Calculated properties

With PBEsol, we obtain for vacancy-ordered double perovskite rubidium hexachloroplatinate(IV) [Fm-3m] (+1% biaxial strain parallel to (001)) a lowest zone-center optical phonon frequency (negative if imaginary) of 39.62 cm⁻¹, a mean electronic dielectric constant ε_∞ of 3.304, a direction-averaged n(0) of 1.818 and a birefringence (n_e − n_o) of 0.001. When unstrained Rb2PtCl6 (Fm-3m) is measured, the refractive index is 1.817 (powder, at 589 nm, grain immersion in white light).

With PET-OMAD-S (machine-learned potential), we obtain for SrCuGa [P63/mmc] a lowest zone-center optical phonon frequency (negative if imaginary) of 67.18 cm⁻¹.

Calculations on S2As2O9 [P21/c] (external pressure of 1 GPa) with r2SCAN+D3(BJ) yield a lowest zone-center optical phonon frequency (negative if imaginary) of 27.84 cm⁻¹.

Calculations on BaSrLuFeO6 [F-43m] with MACE-MPA-0 (machine-learned potential) yield a lowest zone-center optical phonon frequency (negative if imaginary) of -66.33 cm⁻¹.

Calculations on WMg6 [Fm-3m] with PBEsol yield a lowest zone-center optical phonon frequency (negative if imaginary) of 42.46 cm⁻¹.

Calculations on Mg3NbN3 [Cmcm] with PBEsol yield a lowest zone-center optical phonon frequency (negative if imaginary) of -37.85 cm⁻¹.

Calculations on La2CuAu3Pb4 [P-4m2] with PET-MAD-S 1.6 (machine-learned potential) yield a lowest zone-center optical phonon frequency (negative if imaginary) of -47.90 cm⁻¹.

With SevenNet-0 (machine-learned potential), we obtain for LaScNb2Si2 [Ima2] (remark: doubtful: it relaxed to a cell whose proportions differ from the given one's by over 8%) a lowest zone-center optical phonon frequency (negative if imaginary) of 57.99 cm⁻¹.

Calculations on Mg4S2SeTe [P3m1] with PBEsol yield a lowest zone-center optical phonon frequency (negative if imaginary) of 35.01 cm⁻¹.

Calculations on hcp lutecium (uniaxial strain ε = -0.75% along [11-20]) with SevenNet-l3i5 (machine-learned potential) yield a lowest zone-center optical phonon frequency (negative if imaginary) of 55.16 cm⁻¹.

Calculations on AlB2-type TaB2 [P6/mmm] with PET-MAD-S 1.6 (machine-learned potential) yield a lowest zone-center optical phonon frequency (negative if imaginary) of 418.9 cm⁻¹.

With WC, we obtain for a sheet of niobium disulphide (NbS2) (uniaxial strain ε_yy = +1%, y in-plane and ⊥ shortest lattice vector) a lowest zone-center optical phonon frequency (negative if imaginary) of 212.7 cm⁻¹.